Simulation summary

crystal & symmetry & case & method & result & experiment \\
\hline
rhombohedral RbLuSe$_2$ & No. 166 & +3% strain along the [0001] axis, no transverse cell relaxation & PBE & lowest optical phonon at the zone centre (negative if imaginary) 55.56 cm⁻¹ & - \\
orthorhombic ordered MoS$_{1.5}$Te$_{0.5}$ & No. 31 & - & HSE06@PBE & calculated band gap 1.01 eV & - \\
rhombohedral BiSbSTe$_2$ & No. 160 & - & PET-MAD-S 1.6+D3(BJ) (machine-learned potential) & lowest optical phonon at the zone centre (negative if imaginary) 46.59 cm⁻¹ & - \\
tetragonal TaSbV$_2$O$_{10}$ & No. 75 & (001) biaxial strain, ε = +1.6% & PBEsol & calculated band gap 1.41 eV & - \\
MoSb2 & Pnnm & +1.6% biaxial strain in the (001) plane, other dimensions held & PBEsol & mean distance to the nearest neighbour 2.713 Å; shortest distance from Sb to its first shell of neighbours 2.713 Å & - \\
tetragonal LiMnAs & No. 129 & (001) biaxial strain, ε = +1% & PBE & calculated band gap 0.27 eV & - \\
tetragonal In$_4$GaNAs$_4$ & No. 107 & - & PBE & volume 21.5 Å³/atom & - \\
Ga2AlN3 & Cm & - & PBE0@PBE & calculated band gap 4.34 eV & Ga2AlN3 (alloy, P63mc): band gap = 4.09 eV (film, photoluminescence peak) \\